Calculated properties

At the LDA level, hexagonal Au2HgSn [P-6m2, no. 187] (pressure: 0.5 GPa) shows a lattice parameter a of 4.246 Å, a c lattice constant of 16.59 Å, a mass density of 13.71 g/cc and an average nearest-neighbor distance ⟨dNN⟩ of 2.782 Å.
According to vdW-DF2, monoclinic ZrPtS4 [P2/m, no. 10] (biaxially strained by +0.75% in the (100) plane) has an average electron effective mass of 0.46 mₑ.
At the WC level, trigonal MgZn3S2Se2 [P3m1, no. 156] (pressure: 4 GPa) shows an average electron effective mass of 0.16 mₑ.
At the PBEsol level, cubic CuNiMn4O8 [F-43m, no. 216] shows an enthalpy of formation of -1.49 eV/atom.
According to rev-vdW-DF2, alpha-W has a bulk elastic modulus of 311 GPa. When W (Im-3m) is measured, the bulk modulus is 323.2 GPa (300 K).
At the PBE level, CoNi2Al3 [P4/mmm] shows an atomic volume of 11.9 Å³/atom.
At the PW91 level, cubic GaN [Fm-3m, no. 225] (constrained to the ScN lattice) (remark: doubtful) shows an electronic DOS in a window of about ±0.2 eV centered on the Fermi energy of 0.122 states/eV per atom.
According to PET-OMat-S (machine-learned potential), wurtzite AlSb [P63mc, no. 186] (remark: without LO-TO splitting) has a highest-frequency Γ mode without LO–TO splitting of 309 1/cm. Experimentally, AlSb (F-43m) has a highest zone-centre phonon of 319 cm⁻¹ (infrared reststrahlen reflectivity).